Simulation summary

DFT-PBEsol predicts that HgCdSeTe in Pmm2 ((010) in-plane biaxial strain of -1.5%) has a volume of 31.0 Å³/atom.
AM05 gives beta-CuCl a volume of 19.2 Å³/atom. Measurements on CuCl (P63mc) find a volume of 21.25 Å³/atom (diffraction).
DFT-PBE gives Pb2SnSe3 in P-3m1 (4 GPa) a volume of 27.3 Å³/atom.
PET-OMat-S (machine-learned potential) gives In6NP3Sb2 in P3m1 (-0.8% uniaxial strain along [1-100]) a volume of 27.6 Å³/atom.